Calculated properties

Within DFT-HSE06, CaAg$_2$SnSe$_4$ (I$\bar{4}$) (remark: doubtful) is found to have a hole effective mass m$_h$* harmonically averaged over directions of 0.540 mₑ.

Within vdW-DF2, caesium dichlorobromide (CsBrCl$_2$) (R$\bar{3}$m) is found to have an E$_f$ of -1.37 eV atom⁻¹.

Within DFT-r2SCAN, Ca$_2$SnSe$_2$S (Imm2) (+2.25% biaxial strain in the (001) plane) is found to have an elastic strain energy of 8.366 meV/atom and an average in-plane normal stress (+ tensile, − compressive) of 2.243 GPa.

Within r2SCAN+rVV10, Hf2ZrIn3 (Cmmm) is found to have an average DOS within approximately ±0.2 eV of the Fermi level of 0.556 states/eV per atom.

Within DFT-r2SCAN, chalcopyrite magnesium silicon phosphide (-2% uniaxial strain along [110]) is found to have an a-axis lattice constant of 5.666 Å, a lattice parameter c of 10.34 Å, a crystal density of 2.289 g cm⁻³, an average nearest-neighbor distance ⟨d$_{NN}$⟩ of 2.317 Å, a distance from magnesium to the closest atom in its first coordination shell of 2.526 Å and a maximum distance from Mg to its first-shell neighbors of 2.539 Å. When unstrained MgSiP2 (chalcopyrite, I-42d) is measured, a = 5.72, c = 10.12 Å (298 K) and the density is 2.3 g/cm³ (298 K, X-ray).

Ba2PdGa (R3m) was studied in r2SCAN+rVV10, where its average DOS within approximately ±0.2 eV of the Fermi level equals 1.077 states/eV per atom and its Fermi velocity averaged over the Fermi surface equals 2.868 10⁵ m/s.

VRh (Pm$\bar{3}$m) was studied in LDA+SOC, where its magnetization M equals 0.76 μB/atom.

ordered Cd$_{0.25}$Zn$_{0.75}$S$_{0.25}$Te$_{0.75}$ (R3m) was studied in DFT-PBEsol, where its hole effective mass m$_h$* harmonically averaged over directions equals 0.194 mₑ, its G$_{Hill}$ equals 22.14 GPa, its VRH-averaged elastic modulus E equals 58.30 GPa, its single-crystal elastic constant C11 equals 85.85 GPa and its single-crystal elastic constant C12 equals 36.03 GPa.

MnFe$_2$Al$_3$ (P4/mmm) was studied in DFT (LDA), where its average DOS within approximately ±0.4 eV of the Fermi level equals 1.068 states/eV per atom, its near-E$_F$ spin polarization equals -45.70 % and its largest single-site spin moment (m$_{max}$) equals 1.998 μ_B.

beta-silicon carbide (+0.75% shear strain between [110] and [001]) was studied in PET-MAD-S 1.6 (machine-learned potential), where its elastic strain energy equals 0.443 meV/atom and its tangential stress equals 1.769 GPa.

Within r2SCAN+SOC, strontium pyrotantalate (Sr$_2$Ta$_2$O$_7$) (Cmcm) (at 5 GPa) is found to have an average volume per atom of 13.5 Å³ per atom. Measurements on Sr2Ta2O7 (Cmc21) at ambient pressure find a volume of 13.84 Å³/atom (diffraction).

Within DFT-PBEsol, ordered AlP$_{0.75}$Sb$_{0.25}$ (R3m) (remark: doubtful) is found to have a phonon thermal conductivity along the c-axis at room temperature of 9.467 W/m·K.

Within BEEF-vdW, RbNa2Bi (Fm-3m) is found to have an average volume per atom of 34.3 Å³ per atom.

ScYN$_2$ (Cmmm) was studied in DFT-PBEsol (remark: without LO-TO splitting), where its highest Γ-point phonon frequency equals 545 cm⁻¹.

Within rVV10, SrOBr (C2/m) (at 3 GPa) is found to have a lowest zone-center optical phonon frequency (negative if imaginary) of 80.13 cm⁻¹.

MgZn$_2$P$_2$ (P$\bar{3}$m1) was studied in DFT-r2SCAN, where its lowest zone-center optical phonon frequency (negative if imaginary) equals 98.81 cm⁻¹, its isotropic average of the lattice thermal conductivity tensor at room temperature equals 3.495 W/m·K, its 300 K lattice thermal conductivity (LTC) transverse to the c axis equals 3.862 W/m·K, its phonon thermal conductivity along the c-axis at room temperature equals 2.760 W/m·K and its isotopically pure lattice thermal conductivity κ$_{pure}$ at room temperature, averaged over x, y and z equals 3.544 W/m·K.